Task: estimate the HSE06 result for Cd on the In site in hexagonal Zr5In [P-62m] (1 out of 6).
Answer: average DOS within approximately ±0.4 eV of the Fermi level 0.615 states/eV per atom

Task: estimate the r2SCAN result for 2H-indium arsenide.
Answer: Voigt–Reuss–Hill shear modulus 28.18 GPa, Young's modulus (Voigt–Reuss–Hill average) 72.66 GPa, elastic tensor component C11 98.79 GPa, elastic tensor component C12 42.18 GPa, elastic tensor component C13 30.10 GPa and elastic tensor component C33 114.5 GPa
Measurements on InAs (F-43m) find a shear modulus of 29.5 GPa (isotropic average of measured elastic constants) and a Young's modulus of 74 GPa.